First-principles data

crystal & space group & system & theory & V/N [Å^3/atom] & lab value \\
\hline
AlNb$_{3}$ & P4/mmm & - & DFT (PBEsol) & 17.1 & - \\
Cd$_{3}$PdIr$_{2}$ & Cmmm & - & MS0 & 16.3 & - \\
HfCo$_{2}$Si$_{2}$ & I4/mmm & - & PET-OMat-S (machine-learned potential) & 13.4 & - \\
N$_{2}$S$_{3}$O$_{2}$ & C2/c & 6 GPa & rVV10 & 13.7 & - \\
Cu$_{5}$AgPt$_{4}$ & Pmmm & - & MACE-MPA-0 (machine-learned potential) & 14.1 & - \\
Au$_{2}$RhY & P4/mmm & - & r2SCAN meta-GGA & 18.1 & - \\
ZrSi2 & Cmcm & -2% biaxial strain in the (001) plane & DFT (PBEsol) & 15.9 & unstrained ZrSi2 (Cmcm): volume 16.71 Å³/atom (diffraction) \\
Ti2WPd & P4/mmm & - & EAM (force field) & 16.8 & - \\
ZnGePAs & Cc & - & HSEsol+SOC & 20.8 & - \\
PtZrGe & P$\bar{6}$2m & - & DFT (PBEsol) & 16.9 & PtZrGe (Pnma): volume 16.91 Å³/atom (295 K, diffraction) \\
Al$_{5}$W & R32 & +1.2% strain applied along the [1$\bar{1}$00] axis & PET-MAD-S 1.6 (machine-learned potential) & 15.2 & - \\
AlCu$_{2}$Mn Heusler alloy & - & - & r2SCAN meta-GGA & 12.9 & volume 13.17 Å³/atom (diffraction) \\
PdMnFe$_{6}$B$_{4}$ & Amm2 & - & DFT (PBEsol) & 9.1 & - \\
Ge$_{3}$Pb$_{11}$ & R3m & - & r2SCAN meta-GGA & 37.6 & - \\
Ag$_{5}$Sr & F$\bar{4}$3m & - & MS-B86bl & 21.0 & Ag5Sr (P6/mmm): volume 21.47 Å³/atom (diffraction) \\
InHgSc$_{2}$ & Fm$\bar{3}$m & - & HISS & 21.9 & - \\